dissociative electron attachment to gas-phase RhF2(NH2) producing RhF2⁻ and NH2
functional: PBE0-D3(BJ)//ωB97X-D3(BJ)
remark: not checked against measurements; a ground state's spin is unsure
thermochemical threshold energy at 0 K: -0.54 eV

isolated Nb⁰–W⁰ atom pair, lowest electronic state found, the interaction energy over the bare nuclei's repulsion
functional: scalar-relativistic r²SCAN
remark: not checked against measurements
screening function (0.35 Å apart): 0.0815
screening function (0.4 Å apart): 0.0639
screening function (0.45 Å apart): 0.0504
screening function (0.5 Å apart): 0.0394
screening function (0.6 Å apart): 0.0249
screening function (0.7 Å apart): 0.0165

wurtzite aluminum nitride (P63mc), migration of the oxygen interstitial, path: the lowest for long-range travel within one plane, charge -2
functional: DFT (PBEsol)
remark: not checked against measurements
lowest principal value of the saddle's elastic dipole less the ground state's orientation average (positive if it expands the crystal): -1.4 eV
middle principal value of the saddle's elastic dipole less the ground state's orientation average (positive if it expands the crystal): 3.1 eV
highest principal value of the saddle's elastic dipole less the ground state's orientation average (positive if it expands the crystal): 8.7 eV

zinc blende Ge0.5Si0.5, Mn_Si center
functional: r²SCAN with HSE06 band edges
remark: less sure for a partly filled d or f shell; a charge may not be stable; this method missed its lab check
transition level above valence band (-1/-2): 1.00 eV
transition level below conduction band (-1/-2): 0.10 eV

V_O in TiN(001)/m-HfO2(010)/TiN(001) with 7.5 additional O/nm², 4.4 Å from the electrode's outer plane at interface 2, in the monoclinic HfO2, at a site bonded to 3 Hf, 9.4×10¹³ per cm²
functional: HSE06 hybrid DFT
remark: one site in one model
number of Bader electrons that the electrode gains from the defect: 0.76
shortest distance across the vacancy, Hf-Hf: 3.68 Å

the reaction Mo(PhEt)2* + O* → Mo(cyclo[C(CHCH3)CHCHCHCHCH])(PhEt)* + OH* on Mo(110) precovered with 4.6 O per nm², 1.75 nm² cell, PhEt: ethylbenzene
functional: optB88-vdW//rev-vdW-DF2
remark: the same calculation in rev-vdW-DF2 missed its lab check on clean surfaces' barriers; the clean surface's cell may differ in width
energy of the transition state less that on the clean surface, both relative to the gas: 0.74 eV

Si vacancy near the interface of SiO2 on the polar faces of 4H-SiC (model 4), 3.8 Å into the 4H-SiC from interface 2, the C face, (000-1), of 4H-SiC against SiO2, at a site bonded to 4 C, Fermi level at the VBM of 4H-SiC, against Si
functional: HSE06 hybrid DFT
remark: one site in one model; not checked against measurements
formation energy (charge -1): 9.50 eV
formation energy (charge -2): 11.84 eV
formation energy (charge -3): 14.62 eV
formation energy (charge -4): 17.89 eV

gaseous Zn(C14H24N)(C5Me5) (C14H24N has SMILES Cc1c(C)c(C)[c-](CCCN(C)C)c1C), from the crystal with space group P21/c, 4 formula units per primitive cell
functional: rev-vdW-DF2
dipole moment: 4.11 D
mean Zn-C bond length: 2.049 Å
mean Zn-N bond length: 2.252 Å

the aqueous oxidation of the Si-Si bond of SiH-Si under the dimer of a nine-atom cage cut from Si(100) and capped with H (a cluster model of silicon) by peracetic acid, 3 further explicit waters, etchant at 1 mol/L, one-step oxidation
functional: B3LYP-D4/C-PCM
remark: this method missed its lab check
Gibbs energy rise at 25 °C (between the two points that set ωB97M-V's barrier): 108.2 kJ/mol

MoP (P-6m2), free-standing 1.11 nm thick (0001) film, 7 atomic layers, both faces Mo-terminated, with 5.5 H atoms/nm² adsorbed in an ordered layer on the top face, 300 K, current along [11-20], by projection on atomic spheres
functional: r2SCAN meta-GGA
share of the ballistic conductance (on the adsorbed H): 0.2 %
share of the ballistic conductance (layer 1 from the top, Mo): 30.5 %
share of the ballistic conductance (layer 2 from the top, P): 1.6 %
share of the ballistic conductance (layer 3 from the top, Mo): 20.0 %
share of the ballistic conductance (layer 4 from the top, P): 1.5 %
share of the ballistic conductance (layer 5 from the top, Mo): 21.7 %

amorphous phase of In-Ga-Zn-O with 1:2:1 cation stoichiometry, O atom (bonded to 3 Ga; 3.37 Å from the defect) at an O vacancy holding two H (charge 0; as two H on metals; the missing O was bonded to 3 In; nearest metals In at 2.1 Å, In at 2.1 Å, In at 2.1 Å, Ga at 3.2 Å and Zn at 3.7 Å)
functional: r2SCAN meta-GGA
remark: such values missed their lab check; a learned potential made the glass
quadrupole coupling C_Q of ¹⁷O: 5.10 MHz
field-gradient asymmetry η: 0.23

gaseous WCl5(OH2)⁺, cation of: aquapentachlorotungsten
functional: ωB97M-V//ωB97X-D3(BJ)
remark: a structure keeps a stray imaginary mode
ground-state spin multiplicity: 1

OH-terminated amorphous SiO2 (4.1 OH nm⁻²), C atom (in a molecule with no bond to the surface; bonded to 3 H and C; C-C 1.52 Å; one of 2 alike) of intact adsorbed Zr(NEtMe)4, coverage 0.69 per nm²
functional: r²SCAN+rVV10
remark: one small patch, and a learned potential made the glass; the surface is metastable, as it has a lower form; at best metastable, as a reacted form is lower
bond length C-H: 1.09 Å
height above the adsorbate-free surface's top heavy atom: 1.9 Å

an O vacancy near the interface of Al2O3 on Si(001), 2.8 Å into the amorphous Al2O3 from interface 1, the upper (001) face of Si against Al2O3, at a site bonded to 3 Al, Fermi level at the VBM of Si, against O2 molecules
functional: HSE06 hybrid DFT
remark: one site in one model; not checked against measurements
formation energy (charge 0): 6.49 eV

bare TiN(100), reaction MoCp2H2 → MoH2(C5H5)* + C5H5* (MoCp2H2 = bis(cyclopentadienyl)dihydridomolybdenum) at a full inhibitor layer of butanethiol (bound by BuSH → C4H9S* + ½ H2; 5.6 per nm²), 1.78 nm² cell, gas at 10 Pa
functional: transition-state theory on optB88-vdW//r²SCAN+rVV10
remark: not checked against measurements; from a constrained structure, not a true saddle; the final products' energy is unknown; the inhibitors move aside, over an unknown barrier; the reference layer relaxed to a lower form; with estimated vibrations
log10 of the net rate per site in s⁻¹, ignoring competing reactions (150 °C): -89.9
log10 of the net rate per site in s⁻¹, ignoring competing reactions (250 °C): -72.9
log10 of the net rate per site in s⁻¹, ignoring competing reactions (350 °C): -61.3

diamond cubic silicon (Fd-3m), N_i-Se_Si pair, charge +1, Cs symmetry, local vibrational mode: the highest of 3
functional: PBEsol at r²SCAN's lattice
harmonic wavenumber (64-site cell, one k-point): 1013 cm-1

TaBr5 + SiF2 → Ta(SiBrF2)Br4 (insertion, gas phase)
functional: ωB97X-D3(BJ)
reaction entropy at 298 K and 1 bar: -170.5 J/(mol K)
zero-point contribution to the reaction enthalpy: 7.6 kJ/mol

TiAl3 (I4/mmm), Pt migration by the vacancy mechanism, on Al's site, paired with a vacancy of Al
functional: RPBE on r²SCAN geometries
remark: not checked against measurements; an upper bound; activation energies built on it missed their lab check
migration barrier (within the (001) plane): 1.42 eV
upper bound on the migration barrier (in all three dimensions): 1.79 eV
top of the highest hop in which the guest moves (above the lowest guest-vacancy pair): 1.42 eV

gaseous AsH2(NMe2)⁺, doublet, cation of: (dimethylamino)arsine
functional: ωB97X-D3(BJ)
zero-point energy: 2.664 eV

bare (110) face of tungsten, reaction Hf(NMe2)4 → Hf(NMe2)3* + NMe2* (Hf(NMe2)4 = tetrakis(dimethylamido)hafnium) at a full inhibitor layer of pyridine (bound by pyridine → C5H4N* + ½ H2; 4.7 per nm²), 1.48 nm² cell, gas at 10 Pa
functional: transition-state theory on optB88-vdW//r²SCAN+rVV10
remark: not checked against measurements; a higher saddle may lie on the way; an unconfirmed saddle; the inhibitors move aside, over an unknown barrier; with estimated vibrations
log10 of the rate constant of the reaction from the adsorbed state in s⁻¹ (250 °C): -23.8

Si2Cl6(ads) on bare monoclinic-phase HfO2(-111), coverage 0.76 per nm², intact
functional: r²SCAN+rVV10
remark: not checked against measurements; at best metastable, as a reacted form is lower in r2SCAN+rVV10
adsorption energy (negative if bound): -2.48 eV

orthorhombic titanium disilicide (TiSi2) (Fddd), C54 structure, axes b < a < c, in biaxial tension in (010), equal strains in the plane, free along its normal
functional: r2SCAN meta-GGA
distance between the Ti-Si neighbours that the load stretches most (at 0% biaxial strain): 2.778 Å
distance between the Ti-Si neighbours that the load stretches most (at 0.8% biaxial strain): 2.804 Å
distance between the Ti-Si neighbours that the load stretches most (at 2% biaxial strain): 2.845 Å
distance between the Ti-Si neighbours that the load stretches most (at 4% biaxial strain): 2.917 Å
distance between the Ti-Si neighbours that the load stretches most (at 6% biaxial strain): 2.998 Å
distance between the Ti-Si neighbours that the load stretches most (at 8% biaxial strain): 3.094 Å

freestanding HfO2 membrane with (101) faces and 6 cation layers, derived from the tetragonal P42/nmc polymorph, indexed on a 3.6 × 3.6 × 5.2 Å cell, bare, doped with 1 Ti for Hf per 45 Å² cell, dopants in the second cation layer
functional: PBEsol on r²SCAN+rVV10 geometries
remark: not checked against measurements; the doped film is only metastable
solution energy (taking up rutile TiO2 and giving off monoclinic HfO2): 0.080 eV per Ti
change on doping in the vacuum-level step (face near the dopants minus far face): -0.01 eV

L10 silver antimony telluride
functional: r2SCAN meta-GGA
remark: without dispersion, so weakly bound layers or chains may lie too far apart; the lattice has imaginary phonons at 295 K in one or more functionals
lattice constant a: 4.317 Å
lattice constant c: 6.056 Å
expt.: a = 4.29, c = 6.067 Å (293 K, diffraction)

β-Si3N4(0001) with 6.0 NH2 and 6.0 NH per nm², band of the symmetric N-H stretch of NH2 bonded to Si (one mode per cell) at the reacting site before the step N-MoF5* + N2H4 → N-MoF4(NHNH2)* + HF (earlier: MoF6 binds at N-H and loses F as HF; one surface proton had also moved), 1.5 nm² cell
functional: DFT (PBEsol)
mean length of the stretching bonds: 1.022 Å

amorphous phase of In-Ga-Zn-O with 1:3:6 cation stoichiometry, O atom (of a hydroxyl; neighbours Zn at 1.94 Å (which has 4 O), Zn at 2.03 Å (5 O), Zn at 2.07 Å (4 O); H at 1.020 Å; 1.02 Å from the defect) at interstitial H (charge +1; as a hydroxyl; nearest metals Zn at 2.2 Å, Zn at 2.4 Å, Zn at 2.4 Å, Ga at 2.6 Å and Zn at 2.8 Å)
functional: r²SCAN with half a core hole
remark: such values missed their lab check; a learned potential made the glass; includes a lasting rearrangement of the glass
shift of the onset of the O K-edge absorption (relative to the same atom without the defect): 2.31 eV
shift of the centroid of the O K-edge absorption (relative to the same atom without the defect): 1.52 eV

non-crystalline Ga-Zn oxide of metal composition Ga:Zn = 5:1, Zn atom (bonded to 4 O at 1.90 to 2.10 Å), defect-free, quenched sample 1
functional: r²SCAN with semicore states
remark: such values missed their lab check; a learned potential made the glass
quadrupole coupling C_Q of ⁶⁷Zn: 28.1 MHz

amorphous phase of In-Ga-Zn-O with 1:1:2 cation stoichiometry, O atom (bonded to 3 In and 1 Zn; 2.64 Å from the defect) at interstitial H (charge -1; as a hydroxyl; nearest metals Ga at 2.3 Å, Zn at 2.4 Å, Zn at 2.5 Å, Ga at 2.6 Å and In at 2.8 Å)
functional: LAK on r²SCAN geometries
remark: such values missed their lab check; a learned potential made the glass; metals trap two of the electrons, and in HSE06 such forms are almost never as stable as charge +1; includes a lasting rearrangement of the glass
quadrupole coupling C_Q of ¹⁷O: -1.57 MHz

isolated Na⁰–Te⁰ atom pair, lowest electronic state found, relative to the separate atoms
functional: scalar-relativistic r²SCAN
remark: not checked against measurements
interaction energy (2.2 Å apart): -0.712 eV
interaction energy (2.4 Å apart): -1.678 eV

Ag(H2O)5+ + CH2N5- = Ag(CH2N5)(H2O) + 4 H2O (in aqueous solution), ligand, in any protonation state: 5-aminotetrazolate
functional: PBE0-D3(BJ)/SMD//B3LYP-D4 with no outer waters
remark: the same calculation in ωB97M-V/SMD missed its lab check; the method's mean absolute error on like measurements is 8.8 log units; a structure keeps a stray imaginary mode
log10 of the binding constant at 25 °C: 10.9

gas-phase dissociation CF3CH=CHF → CF3 + CHF=CH, parent molecule: (E)-1,3,3,3-tetrafluoropropene
functional: PBE0-D3(BJ)//ωB97X-D3(BJ)
remark: not checked against measurements
bond dissociation energy at 0 K: 4.62 eV

cubic aluminum arsenide (AlAs) (F-43m), in shear on (111) along [11-2], other stresses relaxed
functional: r2SCAN meta-GGA
distance between the Al-As neighbours that the load stretches most (at 38.5% shear strain): 2.532 Å
distance between the Al-As neighbours that the load stretches most (at 42% shear strain): 2.540 Å
distance between the Al-As neighbours that the load stretches most (at 45.5% shear strain): 2.549 Å
distance between the Al-As neighbours that the load stretches most (at 49% shear strain): 2.558 Å